DFT results

Formula; Symmetry; System; Functional; Remark; Theoretical band gap [eV]; experiment
zinc tin oxide ZnSnO2; P4mm, tetragonal; 6 GPa; HSE06@PBE; -; 1.23; -
Ba2SnTiO6; P4/mmm; -; PBE+U; -; 1.57; -
KNbO3; P4mm; -1.6% biaxial strain in the (001) plane; HSE06@PBE; -; 3.61; -
magnesium tin oxide MgSn3O4; P4mm, tetragonal; 1.5 GPa; HSE06@PBE; -; 1.33; -
strontium bismuth oxide SrBi2O4; -; two-dimensional crystal; PBE; -; 2.78; -
barium magnesium zirconium oxide Ba4MgZr5O15; Cmmm, orthorhombic; -; r2SCAN; -; 3.57; -
AlP; F-43m; on the lattice of AlAs; HSE06@PBE; -; 2.48; unstrained AlP (sphalerite, F-43m): band gap 2.5 eV (298 K)
Sn4SSeTe6; Pm, monoclinic; -; PBE; doubtful: the cells may differ in a second way, such as a distortion that only some of them made, so their differences needn't come from the stated change; 0.00; -
ordered AlP0.5As0.5; P3m1, trigonal; +1.2% [0001]/[1-100] shear strain; GLLB-SC; -; 2.83; -
indium aluminum oxide InAlO3; P6_3/mmc, hexagonal; -; PBE; -; 2.14; -
hafnium germanate; P-4m2, tetragonal; 3 GPa; GW (G0W0@PBEsol); -; 2.59; -
Hg2STe; P-4m2; -; HSE06; -; 0.00; -
ordered Mg0.5Zn0.5O; R3m, rhombohedral; +1.2% biaxial strain parallel to (0001); PBE0@PBE; -; 4.15; Mg0.5Zn0.5O (alloy): band gap 4.5 eV (film, metastable solid solution)
protactinium antimonide Pa3Sb4; I-43d, cubic; uniaxial [110] strain of -0.5%; PBEsol; -; 0.00; -
ordered Zr0.5Hf0.5O2; P-4m2, tetragonal; +1% biaxial strain parallel to (001); HSE06@PBE; -; 6.08; -
ordered In0.25Sc0.75N; Pmn2_1, orthorhombic; lattice fixed to that of InGa3N4; PBE; -; 3.13; -
MgZn2S2Se; P3m1; +3% biaxial strain in the (0001) plane; LAK; -; 2.45; -
ordered Mg0.25Zn0.75O; P3m1, trigonal; uniaxial [0001] strain of -2%; LDA; -; 1.13; Mg0.25Zn0.75O (alloy, P63mc): band gap 3.83 eV (film, optical absorption)
Mo6PbS8; R-3; +3% biaxial strain in the (0001) plane; RPBE; -; 0.00; -
Cd3Hg2S5; I-4m2; -; HSE06; -; 1.37; -
scandium gallium aluminum nitride ScGa2AlN4; P3m1, trigonal; 4 GPa; HSE06; -; 3.73; -
zinc-blende ZnTe; -; -1% biaxial strain parallel to (110); LDA; -; 1.39; unstrained ZnTe (F-43m): band gap 2.26 eV (298 K)
SrNb2O6; P4/mmm; +2.25% biaxial strain in the (001) plane, other dimensions held; HSE06@PBE; -; 3.37; unstrained SrNb2O6 (P21/c): band gap 4.18 eV (powder, UV-vis diffuse reflectance absorption edge)
scandium aluminum carbide ScAl3C3; P6_3/mmc, hexagonal; uniaxial [0001] strain of +1%; LDA; -; 0.00; -